Benchmark for La3LuSe6 (Pnnm)

### Band gap
| source | value | notes |
|---|---|---|
| measured | 1.26 eV | powder, diffuse reflectance |
| G0W0@r²SCAN, on the r²SCAN+rVV10 structure | 1.39 eV | calculated |
| DFT-LDA | 0.11 eV | calculated |
| HSE06, on the r²SCAN+rVV10 structure | 1.00 eV | calculated |
| DFT (PBE) | 0.47 eV | calculated |
| PBE0 | 1.72 eV | calculated |
| r²SCAN+D4 | 0.74 eV | calculated |
| rev-vdW-DF2 | 0.36 eV | calculated |
| r2SCAN meta-GGA | 0.77 eV | calculated |
| HSE06 hybrid DFT | 1.06 eV | calculated |
| PBE0, on the r²SCAN+rVV10 structure | 1.66 eV | calculated |
| rVV10 | 0.47 eV | calculated |
| G0W0@HSE06, on the r²SCAN+rVV10 structure | 1.40 eV | calculated |
| G0W0@r²SCAN, plus r²SCAN's shift by spin-orbit coupling, on the r²SCAN+rVV10 structure | 1.32 eV | calculated |
| B3LYP, on the r²SCAN+rVV10 structure | 1.54 eV | calculated |

### Volume
| source | value | notes |
|---|---|---|
| measured | 26.68 Å³/atom | 193 K, diffraction |
| RPBE | 28.47 Å³/atom | calculated |
| HSE06+D3 | 25.88 Å³/atom | calculated |
| DFT (PBE) | 27.54 Å³/atom | calculated |
| rVV10 | 28.06 Å³/atom | calculated |
| PBE0 | 27.29 Å³/atom | calculated |
| DFT (PBEsol) | 26.21 Å³/atom | calculated |
| vdW-DF-cx | 26.43 Å³/atom | calculated |
| optB86b-vdW | 26.88 Å³/atom | calculated |
| r2SCAN meta-GGA | 27.43 Å³/atom | calculated |
| vdW-DF3-opt2 | 26.78 Å³/atom | calculated |
| rev-vdW-DF2 | 26.91 Å³/atom | calculated |
| optB88-vdW | 27.37 Å³/atom | calculated |
| HSE06 hybrid DFT | 27.28 Å³/atom | calculated |
| DFT-LDA | 25.51 Å³/atom | calculated |